AK13 predicts that KBaP (space group F$\bar{4}$3m) has a mean electronic relative permittivity of 4.610, a long-wavelength refractive index (mean over directions) of 2.147 and a birefringence (extraordinary less ordinary index) of 0.000. PBEsol gives Pb$_4$MgS$_5$ (space group I4) (remark: doubtful) a mean electronic relative permittivity of 13.61 and a long-wavelength refractive index (mean over directions) of 3.689. PBEsol predicts that CaSiN$_2$ (space group P4/nmm) (remark: doubtful) has a mean electronic relative permittivity of 6.030 and a long-wavelength refractive index (mean over directions) of 2.455. PBEsol predicts that BaTiSe$_3$ (space group P3m1) ([0001], [11$\bar{2}$0] shear strain component = +1.5%) (remark: doubtful) has a mean electronic relative permittivity of 15.69 and a long-wavelength refractive index (mean over directions) of 3.961. In experiments on unstrained BaTiSe3 (P31c), the refractive index is 3.2 (in the basal plane, polarised FTIR with ellipsometry).